According to r2SCAN, monoclinic FeInO$_6$Zn$_3$ (Cm, monoclinic) has a maximum local spin moment of 3.980 Bohr magnetons.
According to PBEsol, TaTi3Si4 (Pmmm) (+2% uniaxial strain along [001], other dimensions held) has an average nearest-neighbor distance of 2.614 Å, a min. Si–1NN distance of 2.597 Å and a d$_{max}$ from Si to its first coordination shell of 2.915 Å.
According to PBEsol, a sheet of Bi3SbTe6 has a calculated band gap of 0.82 eV.
According to optB88-vdW, rock-salt TiN (Fm-3m) has an elastic stiffness c44 of 165.0 GPa, a ν$_H$ of 0.226, a longitudinal wave speed c$_L$ in a polycrystal of 9.998 km/s, a polycrystalline transverse sound velocity of 5.952 km/s and an elastic Debye temperature θ$_D$ of 924.3 K. When it is measured, the C44 is 163 GPa (cubic), the Poisson's ratio is 0.19 (polycrystal, 298 K), the longitudinal speed of sound is 9.4 km/s (Brillouin scattering), the transverse speed of sound is 5.72 km/s (Brillouin scattering) and the Debye temperature is 636 K (B1, calorimetric, computed per mole of metal atoms, not per mole of all atoms, low-temperature specific heat).
At the PBEsol level, orthorhombic N$_2$TaV (Imm2, orthorhombic) shows a volume of 9.6 Å³/atom.
According to PBE, SiGe (Pm) (+1% biaxial strain in the (001) plane) has a d$_{max}$ from Si to its first coordination shell of 2.472 Å and a strain along the (001) plane normal of -0.315 %.
At the PBEsol level, monoclinic CdMgS$_4$Zn$_2$ (Pm, monoclinic) shows a hole effective mass m$_h$* harmonically averaged over directions of 0.473 m_e.
According to RPBE, tetragonal Ge$_2$O$_6$SnTi (I4mm, tetragonal) (at 6 GPa) has a calculated direct gap E$_g$,dir of 2.481 eV.
According to SevenNet-0 (machine-learned potential), orthorhombic FeMn$_5$Sn$_2$ (Amm2, orthorhombic) has a shear modulus (VRH average) of 44.06 GPa, a VRH-averaged elastic modulus E of 109.9 GPa, a ν$_H$ of 0.247, a longitudinal wave speed c$_L$ in a polycrystal of 3.950 km/s, a polycrystalline transverse sound velocity of 2.290 km/s and an elastic Debye temperature θ$_D$ of 313.7 K.
At the LDA level, trigonal Mg$_4$Se$_3$Te (P3m1, trigonal) shows a CBM effective mass of 0.17 m_e.
At the PBEsol level, Zr2N2O (C2/m) shows an energy difference ΔE with respect to the Pm phase of -28.83 meV/atom.
According to PBE, orthorhombic MoN$_2$Nb (Pmma, orthorhombic) has a volumetric mass density of 8.604 g/cm^3 and an average nearest-neighbor distance of 2.202 Å.
At the vdW-DF-cx level, rhombohedral CoRh (R-3m, rhombohedral) shows a N(E) within ~0.2 eV of E$_F$ of 1.601 states/eV per atom, an average electron speed at the Fermi level of 3.514 10⁵ m/s, a degree of spin polarisation around E$_F$ of -10.80 % and a maximum local spin moment of 1.636 Bohr magnetons.
According to HSE06@PBE, rhombohedral Na$_3$S$_3$Sb (R3c, rhombohedral) has a calculated direct gap E$_g$,dir of 3.470 eV.
At the vdW-DF2 level, CdHgCl2Br2 (P21/m) (+1.6% uniaxial strain along [010], other dimensions held) shows a CBM effective mass of 0.34 m_e.
At the PBE level, Al2SbP (P-4m2) shows a volume of 25.2 Å³/atom.
At the HSE06+D3(BJ)-ATM level, Y6InAlN8 (C2/m) (+1.5% uniaxial strain along [100]) shows a calculated direct gap E$_g$,dir of 1.752 eV.
At the PBEsol level, trigonal Mo$_4$N$_6$TiZr (P-3m1, trigonal) (+2.25% biaxial strain in the (0001) plane) shows a N(E) within ~0.4 eV of E$_F$ of 0.401 states/eV per atom, a strain energy per atom of 18.84 meV/atom and a ⟨σ$_∥$⟩ (tension positive) of 12.85 GPa.
According to r2SCAN, orthorhombic BaO$_6$SnZr$_2$ (Pmm2, orthorhombic) (remark: without LO-TO splitting) has a maximum zone-center phonon frequency (no LO-TO splitting) of 697 cm^-1.
At the LDA level, monoclinic Bi$_4$S$_3$Te$_3$ (Cm, monoclinic) (+1.6% biaxial strain in the (100) plane) shows a calculated direct gap E$_g$,dir of 0.375 eV. In experiments on unstrained Bi2Te1.5S1.5 (alloy, R-3m), the band gap is 0.2 eV (ARPES at 10-80 K).
At the PBEsol level, orthorhombic O$_4$SiTi (Cmmm, orthorhombic) shows a K$_0$ of 257 GPa.
At the r²SCAN+rVV10 level, a 2D slab of NbS$_2$Te$_2$Zr (-2.4% biaxial strain in its plane) shows a work function Φ of 4.83 eV.
According to SevenNet-0 (machine-learned potential), tetragonal O$_6$SnSr$_2$Ti (I4/m, tetragonal) (at 8 GPa) has a volume of 12.4 Å³/atom.
According to revPBE, tetragonal Bi$_6$NaY (P4/mmm, tetragonal) (remark: doubtful: it relaxed to a cell whose proportions differ from the given one's by over 8%) has a N(E) within ~0.2 eV of E$_F$ of 0.503 states/eV per atom.